DFT results

We ran r²SCAN+D4 on ZnEu2BaO5 (space group Pnma, #62) and found that its unit cell dimension a is 12.496 Å, its unit cell dimension b is 5.765 Å and its c-axis length is 7.178 Å. Experiment gives ZnEu2BaO5 (Pnma) a = 7.179, b = 12.536, c = 5.791 Å (orthorhombic green phase (BaY2CuO5 type), (Pbnm setting, x-ray powder Rietveld refinement, on the paper's own axes).
We ran DFT (LDA) on monazite-type EuPO4 and found that its unit cell dimension a is 6.272 Å, its unit cell dimension b is 6.807 Å, its c-axis length is 7.931 Å and its lattice parameter β is 126.25 °. Measurements on it find b = 6.864 Å (powder X-ray diffraction, on the paper's own axes).
We ran PBE+D3 on strontium hexaferrite (Fe12SrO19) (remark: D3 may have made this false) and found that its unit cell dimension a is 5.818 Å and its c-axis length is 22.909 Å. As measured, Fe12SrO19 (P63/mmc) has a = 5.86, c = 23 Å (magnetoplumbite).
We ran DFT-PBEsol on alpha-Li2O and found that its unit cell dimension a is 4.580 Å. Experiment gives it a = 4.62 Å (fluorite, X-ray diffraction).
When Nb3Se5Cl7 (space group P2_1/m, #11) is calculated with rVV10, the unit cell dimension a is 7.631 Å, the unit cell dimension b is 12.823 Å, the c-axis length is 8.059 Å and the lattice parameter β is 106.43 °.
When ferroelectric LiTaO3 (space group R3c) is calculated with rev-vdW-DF2, the unit cell dimension a is 5.154 Å and the c-axis length is 13.848 Å. In experiments on it, a = 5.151, c = 13.775 Å (synchrotron powder X-ray diffraction).
When rock-salt SrSe (space group Fm-3m) is calculated with MS2, the unit cell dimension a is 6.256 Å. Measurements on it find a = 6.24 Å (NaCl type).
We ran PBE+D3 on Zn2Ca (space group Imma, #74) and found that its unit cell dimension a is 4.516 Å, its unit cell dimension b is 7.221 Å and its c-axis length is 7.402 Å. Experiment gives it a = 4.591, b = 7.337, c = 7.667 Å (on the paper's own axes).
When CrP4 (space group C2/c, #15) is calculated with RPBE, the unit cell dimension a is 5.229 Å, the unit cell dimension b is 10.838 Å, the c-axis length is 5.805 Å and the lattice parameter β is 110.64 °. As measured, it has a = 5.192, b = 10.761, c = 5.77 Å (powder X-ray diffraction, on the paper's own axes).
When antifluorite K2Te is calculated with revPBE, the unit cell dimension a is 8.382 Å. In the lab, it shows a = 8.15 Å (fluorite, X-ray diffraction).
When titanite-type CaSi2O5 (space group C2/c, #15) is calculated with HSEsol, the unit cell dimension a is 6.311 Å, the unit cell dimension b is 8.333 Å, the c-axis length is 6.531 Å and the lattice parameter β is 113.46 °. When it is measured, a = 6.342 Å (single crystal, single-crystal X-ray diffraction at room pressure, on the paper's own axes).
When CdNa2Ge2S6 (space group Cc, #9) is calculated with vdW-DF2, the unit cell dimension a is 7.413 Å, the unit cell dimension b is 12.982 Å, the c-axis length is 12.030 Å and the lattice parameter β is 97.87 °.
When Sn3ZnCs2Se8 (space group P2_12_12_1, #19) is calculated with optB86b-vdW, the unit cell dimension a is 7.830 Å, the unit cell dimension b is 12.516 Å and the c-axis length is 18.435 Å. As measured, Sn3ZnCs2Se8 (P212121) has a = 7.815, b = 12.653, c = 18.375 Å (293 K, diffraction, on the paper's own axes).
When KAsSe2 (space group Cc, #9) is calculated with DFT-PBEsol, the unit cell dimension a is 7.741 Å, the unit cell dimension b is 10.571 Å, the c-axis length is 12.571 Å and the lattice parameter β is 107.68 °.
When Fe2P-type Pt2Ge is calculated with BLYP, the unit cell dimension a is 6.966 Å and the c-axis length is 3.673 Å. Experiment gives it a = 6.68, c = 3.53 Å (Fe2P type).
We ran B3LYP on NaBH4 (space group P4_2/nmc, #137) and found that its unit cell dimension a is 4.384 Å and its c-axis length is 5.877 Å. Experimentally, NaBH4 (P42/nmc) has a = 4.354, c = 5.907 Å (tetragonal, 78 K, body-centred cell, X-ray diffraction).